DFT results

When B4C (R-3m) is measured, the formation enthalpy is -71 kJ/mol, or -0.147 eV/atom (298 K). When B4C (space group Cm) is calculated with HSE06+D3, the formation energy from the elements is -0.12 eV per atom.
When orthorhombic PrScO3 (praseodymium scandium oxide) (space group #62) is calculated with revTPSS, the formation energy from the elements is -3.53 eV per atom.
Experimentally, Y2Mo4O15 (P21/c) has an optical gap of 3.5 eV (roughly, from a Tauc plot for an indirect gap, at an unstated temperature, by diffuse reflectance, on a powder). When Y2Mo4O15 (space group P21/c) is calculated with r²SCANh, the calculated band gap is 4.65 eV.
When FeSO4·H2O (C2/c) is measured, the bulk modulus is 45 GPa (high-pressure diffraction). When szomolnokite (FeSO4·H2O) is calculated with B3LYP, Reuss's bound, as under hydrostatic pressure, the bulk modulus is 42 GPa.
In the lab, HgCl (I4/mmm) shows a volume of 27.35 Å³/atom (diffraction). We ran PBE0 on HgCl (space group I4/mmm) and found that its volume per atom is 30.5 Å3/atom.
Experiment gives MnSi (P213) a volume of 11.84 Å³/atom (diffraction). When FeSi-type manganese silicide is calculated with B3LYP, the volume per atom is 13.3 Å3/atom.
In experiments on HgTe (F-43m), the formation enthalpy is -7.6 kcal/mol (298 K). We ran revPBE on cubic mercury(II) telluride (space group #216) and found that its formation energy from the elements is -0.10 eV per atom.
Experimentally, Ti (P63/mmc) has a bulk modulus of 114 GPa (hcp alpha phase, compression experiment). When alpha-Ti (space group P63/mmc) is calculated with r²SCANh, the bulk modulus is 124 GPa.
When Mn5Si3-type Y5Si3 is calculated with HSE06+D3, the volume per atom is 23.4 Å3/atom.
Experiment gives Bi2Mo3O12 (P21/c) a volume of 14.13 Å³/atom (296 K, diffraction). When alpha-dibismuth trimolybdenum dodecaoxide is calculated with HSE06 hybrid DFT, the volume per atom is 14.6 Å3/atom.
We ran r²SCAN0 on B2 caesium auride (on the r2SCAN structure) and found that its calculated direct gap E_g^dir is 2.66 eV.
Experiment gives LuVO4 (I41/amd) a = 7.023, c = 6.231 Å (zircon, 298 K, powder XRD Rietveld). When zircon-type lutetium vanadate is calculated with GGA-PBE, the a-axis lattice constant is 7.092 Å and the c-axis lattice parameter is 6.257 Å.